Formula & Space group & System & Theory & Remark & Calculated minimum direct energy gap [eV] & lab value \\
\hline
chalcopyrite GaCuSe2 & I-42d, tetragonal & (110) facet, d_slab = 4.0 Å & PBE & - & 1.832 & bulk GaCuSe2 (chalcopyrite, I-42d): band gap 1.68 eV (300 K) \\
TiGe2O6 & C2, monoclinic & (001) facet, d_slab = 11.7 Å & PBE & - & 3.568 & - \\
β-GaS & P63/mmc & sheet, 4 layers & PBE+D3(BJ) & - & 1.858 & bulk GaS (hexagonal, P63/mmc): smallest direct gap 3.05 eV \\
cubic CdF2 & - & - & HSE06@PBE & - & 5.486 & smallest direct gap 8.7 eV \\
ordered Sn0.5Ge0.5N & Ima2, orthorhombic & (010) facet, d_slab = 3.8 Å & r2SCAN & - & 1.403 & - \\
ordered GaTe0.25Se0.75 & Cm, monoclinic & two-dimensional crystal, 1L & r2SCAN+D3(BJ) & - & 2.098 & - \\
CsICl2 & R-3m & (11-20) surface, 9.0 Å film & HSE06@PBE & - & 3.322 & - \\
chalcopyrite BeSiN2 & I-42d & (110) surface, 10.1 Å film & HSE06 & - & 3.946 & - \\
strontiofluorite (SrF2) & - & (111) facet, d_slab = 16.6 Å & HSEsol & - & 8.412 & - \\
SnGe4Se2Te3 & Cm, monoclinic & - & HSE06@PBE & - & 0.298 & - \\
anatase TiO2 & - & (110) facet, d_slab = 12.0 Å & HSE06 & - & 3.815 & bulk TiO2 (anatase, I41/amd): smallest direct gap 3.5 eV \\
Bi2O2Se & I4/mmm, tetragonal & (101) facet, d_slab = 7.4 Å & HSE06@PBE & - & 2.596 & - \\
AgP2 & P2_1/c, monoclinic & (001) facet, d_slab = 10.9 Å & PBE & doubtful: the gap is so narrow that the bands may be crossed or inverted & 0.226 & - \\
ordered Ga0.2Al0.8Sb & Imm2, orthorhombic & (010) facet, d_slab = 10.9 Å & PBE0@PBE & - & 2.423 & Ga0.2Al0.8Sb (alloy, F-43m): band gap 1.49 eV (300 K, cast ingot, p-type 8.6e17 to 2.8e18 cm-3, optical) \\
delta-GaSe & - & two-dimensional crystal, 1L & GLLB-SC & - & 3.377 & GaSe (P63mc): band gap 3.5 eV (film, 1 layer, 77 K, scanning tunnelling spectroscopy) \\
AlGaB2N4 & Cm, monoclinic & (010) facet, d_slab = 5.7 Å & HSE06@PBE & - & 3.738 & - \\
MoSSe & Pnma & - & HSE06@PBE & - & 1.767 & - \\
antifluorite Na2S & Fm-3m & (110) surface, 11.6 Å film & PBE & - & 2.297 & - \\
Zn3O2S & Imm2, orthorhombic & (100) facet, d_slab = 3.5 Å & HSE06@PBE & - & 4.084 & - \\
MgSiO3 & C2/m & (100) surface, 12.3 Å film & HSE06@PBE & - & 6.628 & bulk MgSiO3 (enstatite, Pbca): band gap 8.8 eV (300 K, normal-incidence specular reflectance) \\
In2SbBi & R3m, rhombohedral & (11-20) facet, d_slab = 7.2 Å & HSE06 & - & 0.715 & - \\
Ta2O5 & Pmmn, orthorhombic & (010) facet, d_slab = 6.6 Å & HSE06@PBE & - & 4.735 & bulk Ta2O5 (Amm2): band gap 4.0 eV (powder, diffuse reflectance) \\
B1 BaS & - & (110) facet, d_slab = 13.7 Å & HSE06 & - & 2.904 & bulk BaS (NaCl type, Fm-3m): smallest direct gap 3.94 eV (single crystal, 2 K, direct gap at X point) \\
B2Te5 & I4/m & - & PBEsol & - & 1.132 & - \\